DFT results

- CuSiSb2 (P4/mmm), at 6 gigapascals: DFT (PBEsol) mean atomic volume 18 Å^3/atom
- SnSbBr (P3m1): optB88-vdW mean atomic volume 33 Å^3/atom
- ordered Ge1.5Si1.5N4 (Pm), ε_[001] = +0.5%, uniaxial: DFT (PBEsol) mean atomic volume 12 Å^3/atom
- MgZnO2 (C2/m): MACE-MPA-0 (machine-learned potential) mean atomic volume 10 Å^3/atom
- 8H-ZnS (P63mc), +2% uniaxial strain along [0001]: SevenNet-l3i5 (machine-learned potential) mean atomic volume 20 Å^3/atom [experimental value: unstrained ZnS (8-layer polytype, P63mc): volume = 19.71 Å³/atom (diffraction)]
- CrTiN2 (P-3m1), +0.5% (0001) biaxial strain: PET-OMat-S (machine-learned potential) mean atomic volume 9 Å^3/atom
- GaScO3 (R32), at 4 gigapascals: PBEsol+D3(BJ) mean atomic volume 10 Å^3/atom
- tantalum(IV) oxide (Fm-3m), at 6 gigapascals: PET-OMAD-S (machine-learned potential) mean atomic volume 10 Å^3/atom [experimental value: TaO2 (I41/a) at ambient pressure: volume = 11.31 Å³/atom (diffraction)]
- ordered W0.5Mo0.5N (Pmm2), ε_[100] = -0.75%, uniaxial: SevenNet-0 (machine-learned potential) mean atomic volume 10 Å^3/atom
- Ti3NbO8 (P2/m): DFT (PBE) mean atomic volume 11 Å^3/atom
- TiPdNi2Ge4 (Pm): DFT (PBEsol) mean atomic volume 15 Å^3/atom
- AlGa6Sb7 (Imm2), at 1.5 gigapascals: CHGNet 0.3.0 (machine-learned potential) mean atomic volume 29 Å^3/atom
- BST 50/50 (Amm2), -0.5% (010) biaxial strain: rigid-ion Morse (force field) (remark: doubtful) mean atomic volume 12 Å^3/atom
- PtFeNi6 (Fm-3m), -1.5% biaxial strain in the (001) plane: EAM (force field) mean atomic volume 11 Å^3/atom
- rhombohedral elemental antimony: DFT (PBEsol) mean atomic volume 30 Å^3/atom [experimental value: volume = 29.96 Å³/atom (4 K, diffraction)]
- wurtzite CdS (P63mc): MACE-MPA-0+D3(BJ) (machine-learned potential) mean atomic volume 25 Å^3/atom [experimental value: volume = 25.12 Å³/atom (diffraction)]
- Al8Cu3Ir (C222), -3% (010) biaxial strain: PET-OMAD-S (machine-learned potential) mean atomic volume 14 Å^3/atom
- PtMoTi2 (Fm-3m): DFT (PBEsol) mean atomic volume 15 Å^3/atom
- VSi5C6 (P-4m2), at 5 GPa: GFN1-xTB (tight binding) mean atomic volume 11 Å^3/atom
- In3P2As (C222), ε_[010] = +0.5%, uniaxial: PET-MAD-S 1.6 (machine-learned potential) mean atomic volume 27 Å^3/atom
- Al8Se7S (P3m1): PET-MAD-S 1.6+D3(BJ) (machine-learned potential) mean atomic volume 24 Å^3/atom
- lutetium orthoaluminate (I4/mcm): DFT (PBE) mean atomic volume 10 Å^3/atom
- ordered Ge0.75Si0.25O2 (C2/m), ε_[001] = +2%, uniaxial: DFT (PBE) mean atomic volume 9 Å^3/atom
- ordered ReS1.5Se0.5 (P-3m1): PBE+D3(BJ) mean atomic volume 17 Å^3/atom
- Ga2TeS (Fmmm), at 4 GPa: DFT (PBEsol) mean atomic volume 21 Å^3/atom
- SnK2CSiO7 (P21/m): DFT (PBEsol) mean atomic volume 16 Å^3/atom
- palladium ditelluride (Pa-3), at 1 gigapascals: DFT (PBE) mean atomic volume 25 Å^3/atom [experimental value: PdTe2 (P-3m1) at ambient pressure: volume = 23.90 Å³/atom (113 K, diffraction)]
- cubic strontium tin oxide (Pm-3m), ε_[111] = -2%, uniaxial: rigid-ion Morse (force field) mean atomic volume 13 Å^3/atom [experimental value: unstrained SrSnO3 (Pnma): volume = 13.13 Å³/atom (diffraction)]
- La4N2Se3 (Pnnm): DFT (PBE) mean atomic volume 26 Å^3/atom
- rubidium hydroxide (P21/m): PET-OMAD-S (machine-learned potential) mean atomic volume 16 Å^3/atom
- NbHf4N5 (I4/mmm), +1.5% (001) biaxial strain: DFT (PBEsol) mean atomic volume 11 Å^3/atom
- AgInO (P4/mmm): DFT (PBEsol) mean atomic volume 17 Å^3/atom